Ba₂ZrTiO₆ [Pmm2, orthorhombic], -0.8% axial strain in the [100] direction; PET-OMat-S (machine-learned potential); atomic volume 14.3 Å³/atom
Hf₂TiN₃ [C2/m, monoclinic]; PBEsol; atomic volume 10.7 Å³/atom
orthorhombic ZnSiN2 [Pna21], -2% uniaxial strain along [010]; vdW-DF-cx; calculated direct band gap 3.913 eV
Sc₂In₂AlN₅ [I4mm, tetragonal]; PBEsol; calculated band-gap energy 0.18 eV
CuC₅N₃H₄S [P2₁, monoclinic]; PBE+D3; harmonic mean of the directional hole effective masses 1.430 m_e
MnCoNi₆ [Pmm2, orthorhombic], +4.5% axial strain in the [001] direction; PBE; electronic density of states near the Fermi level (within about 0.2 eV) 1.145 states/eV per atom; electron spin polarization in an energy window around EF -63.70 %; largest atomic spin magnetic moment 3.289 Bohr magnetons; energy relative to the unstrained structure 14.56 meV atom⁻¹; σ_uniaxial (tensile > 0) 9.116 GPa
Pb₂SnGeF₈ [P4mm, tetragonal]; vdW-DF; calculated band-gap energy 3.69 eV
Ga₂AlN₃ [P3m1, trigonal], +3% axial strain in the [112̄0] direction; LDA; average electron effective mass 0.21 m_e
BaFe2SnO6 [P4/mmm]; PBEsol; atomic volume 11.2 Å³/atom
Mo2Ru [Fm-3m], at 3 GPa; PET-OMat-S (machine-learned potential); atomic volume 17.6 Å³/atom
TiReS₃Se [P3m1, trigonal]; r2SCAN; total magnetic moment per atom 0.13 μB per atom
TaNb₂N₃ [P6̄m2, hexagonal]; PBEsol (remark: doubtful); electronic density of states near the Fermi level (within about 0.2 eV) 0.090 states/eV per atom
InGa₂SbAs₂ [P3m1, trigonal]; MACE-MPA-0 (machine-learned potential); ΔHf -0.22 eV per atom
CuAu-ordered GaAlN₂; PBEsol; total-energy difference E − E_C2/m -168.6 meV atom⁻¹
VHfCN [R3m]; PBEsol; unit-cell parameter a 3.076 Å; c-axis lattice parameter 14.93 Å; mass per unit volume 10.40 g/cm^3; mean nearest-neighbour distance 2.136 Å; shortest Hf–neighbor distance in the first coordination shell 2.215 Å; distance from hafnium to the furthest atom in its first coordination sphere 2.226 Å
SrGa₂ [P6/mmm, hexagonal]; PBEsol; minimum optical phonon frequency ω_min at the Γ point (imaginary modes negative) 70.78 cm⁻¹
SbInS₂Te [Imm2, orthorhombic], lattice fixed to that of SbGaS₂Te; HSE06; calculated direct band gap 0.444 eV
HgZnSSe [P3m1, trigonal]; MACE-MPA-0 (machine-learned potential); minimum optical phonon frequency ω_min at the Γ point (imaginary modes negative) 37.40 cm⁻¹
ZrWC2 [P-6m2], +2% biaxial strain in the (0001) plane; PBEsol; calculated band-gap energy 0.00 eV
norsethite BaMgC₂O₆ [R3̄c, rhombohedral], P = 4 GPa; PET-OMAD-S (machine-learned potential); atomic volume 11.5 Å³/atom [measured: BaMgC2O6 (R32) at ambient pressure: volume 12.21 Å³/atom (diffraction)]
Zr2Ga3Al3 [P-4m2]; PBE; atomic volume 17.4 Å³/atom
ZrTaSiGe [Pmm2, orthorhombic], +1% equibiaxial strain in (010); PBE; electronic density of states near the Fermi level (within about 0.2 eV) 0.438 states/eV per atom
MgCdSe2 [R-3m]; vdW-DF-cx; incompressibility 68 GPa
Ti₄CP₂ [P6̄2m, hexagonal]; PBE; atomic volume 13.7 Å³/atom